{"formula": "LiNiBr4", "sg": "I-4", "xc": "hybrid DFT (HSE06)", "E_f [eV/atom]": -0.91}
{"formula": "PtSnS2Se2", "sg": "Pm, no. 6", "case": "at 6 GPa", "xc": "PBEsol+SOC", "computed band-gap energy [eV]": 0.00}
{"formula": "BaHfAu2Ga2", "sg": "Amm2, no. 38", "xc": "optB88-vdW", "near-Fermi-level density of states (DOS, window half-width ≈ 0.4 eV) [states/eV per atom]": 0.460}
{"formula": "wurtzite CdTe", "sg": "P63mc", "experiment": "CdTe (F-43m): volume = 34.01 Å³/atom (diffraction)", "xc": "DFT (r2SCAN)", "volume [A^3/atom]": 35.3}